DFT results

Q: What does r²SCAN give for Ba<sub>10</sub>Cu<sub>5</sub>O<sub>17</sub> (Immm)?
A: The volume is 16 Å³/atom.

Q: What does r²SCAN give for ilmenite-type ZnSnO3 (R-3)?
A: The density is 6.76 g/cm³ and the cohesive energy is 4.37 eV/atom.

Q: What does r²SCAN give for a (110)-oriented V<sub>7</sub>W<sub>2</sub>Mo<sub>2</sub> surface (C2/m)?
A: The work function is 3.9 eV.

Task: estimate the r²SCAN result for KNaZn<sub>3</sub>O<sub>4</sub> (Cm).
Answer: shear modulus 33 GPa and Young's modulus 87 GPa

Q: What does r²SCAN+rVV10 give for MgGaAlS<sub>4</sub> (I-4)?
A: The density is 2.71 g/cm³, the energy above competing phases is 19 meV/atom and the cohesive energy is 4.22 eV/atom.

Q: What does r²SCAN give for a (130)-oriented Sc<sub>3</sub>Ni<sub>3</sub>Ga surface (Cmcm) (no spin)?
A: The work function is 3.8 eV.

Q: What does r²SCAN give for Y<sub>4</sub>AuAl<sub>12</sub> (Im-3m)?
A: The volume is 19 Å³/atom.

Task: estimate the r²SCAN result for Ba<sub>2</sub>TaO<sub>4</sub> (I4/mmm).
Answer: density 7.70 g/cm³, cohesive energy 6.39 eV/atom and states at Fermi level 0.29 per eV per atom

Q: What does r²SCAN+rVV10 give for CsPr2Ag3Te5 (Cmcm)?
A: The volume is 32 Å³/atom.
Experiment gives CsPr2Ag3Te5 (Cmcm) a volume of 32.10 Å³/atom (293 K, diffraction).

Task: estimate the HSEsol result for GaAl<sub>3</sub>Sb<sub>4</sub> (P-43m).
Answer: energy given off on taking up O2 10.19 eV per molecule

Q: What does r²SCAN give for Ti5In4Al (P4/mmm)?
A: The volume is 19 Å³/atom.

Task: estimate the r²SCAN result for a (010)-oriented Mg<sub>2</sub>SnGeN<sub>4</sub> surface (Pmn2<sub>1</sub>).
Answer: ionization energy 4.9 eV

Q: What does r²SCAN+rVV10 give for a (110)-oriented HgBiAs surface (C2/m)?
A: The surface energy is 0.5 J/m2.

Q: What does diffusion Monte Carlo on cohesion (with LDA's fixed nodes, against r²SCAN) give for RbSi<sub>2</sub>O<sub>4</sub>(OH) (C2/m)?
A: The correction by diffusion Monte Carlo to the cohesive energy is -0.02 eV per atom.

Task: estimate the r²SCAN result for Mg<sub>2</sub>Al<sub>2</sub>Te<sub>2</sub>Se<sub>3</sub> (P-3m1).
Answer: bulk modulus 25 GPa

Task: estimate the r²SCAN result for Ir2Pb3 (R-3c).
Answer: bulk modulus 103 GPa

Q: What does r²SCAN give for MgAl2GeN4 (I-42m)?
A: The volume is 11 Å³/atom.

Task: estimate the r²SCAN+U, by a search for non-collinear orders result for MgMo2O4 (Fd-3m).
Answer: net moment with spins free to turn 0.00 μB per formula unit

Q: What does r²SCAN give for iron monogermanide (P4/mmm)?
A: The formation energy is 0.3 eV/atom.

Task: estimate the PBEsol+DMFT at 600 K with U = 2.3 eV, J = 0.7 eV and a fixed double counting, paramagnetic result for L10 CrPt (P4/mmm) (u: 2.3, j: 0.7, double counting: fixed, bands: pbesol, kelvin: 600).
Answer: paramagnet's gap by DMFT 0.0 eV, paramagnet's largest lasting local moment along one axis by DMFT 2.03 μB and largest instantaneous local moment along one axis by DMFT 2.794 μB

Task: estimate the r²SCAN result for MnFeCo<sub>2</sub> (Fm-3m).
Answer: volume 12 Å³/atom

Task: estimate the HSE result for YSb<sub>3</sub>Se<sub>6</sub> (P2<sub>1</sub>/m).
Answer: theoretical least direct gap 1.07 eV

Q: What does r²SCAN+U+rVV10 give for Cu6Mn9O20 (Cm)?
A: The theoretical band gap is 0.0 eV.

Q: What does r²SCAN give for Co3Pt2 (Fdd2)?
A: The density is 14.51 g/cm³, the energy above competing phases is 99 meV/atom, the cohesive energy is 5.14 eV/atom and the states at Fermi level is 0.78 per eV per atom.

Q: What does r²SCAN give for Ga<sub>4</sub>SnO<sub>7</sub> (Pmn2<sub>1</sub>)?
A: The formation energy is -1.9 eV/atom.

Task: estimate the r²SCAN result for Zr<sub>5</sub>Sn<sub>3</sub>S (P6<sub>3</sub>/mcm).
Answer: tensile strain at the peak stress 24 % and ideal tensile strength along c 16.9 GPa

Task: estimate the r²SCAN result for PtIn (C2/m).
Answer: density 13.65 g/cm³, energy above competing phases 54 meV/atom, cohesive energy 4.61 eV/atom and states at Fermi level 0.33 per eV per atom

Task: estimate the r²SCAN+rVV10 result for a (11-21)-oriented Cd<sub>5</sub>Se<sub>4</sub>S surface (P3m1).
Answer: surface energy 0.5 J/m2

Task: estimate the r²SCAN result for the (110) surface of ZrCuSiAs (P4/nmm).
Answer: surface energy 1.5 J/m2

Q: What does HSE give for NaOCN (Cm)?
A: The theoretical band gap is 6.1 eV.

Q: What does a fit to the RPA's screening (on r²SCAN's bands) give for Y<sub>2</sub>Zr<sub>8</sub>O<sub>19</sub> (P-4m2)?
A: The inverse range of the screening is 1.46 Å⁻¹.

Q: What does HSE give for Ni2In-type rubidium sulphide?
A: The theoretical band gap is 3.0 eV.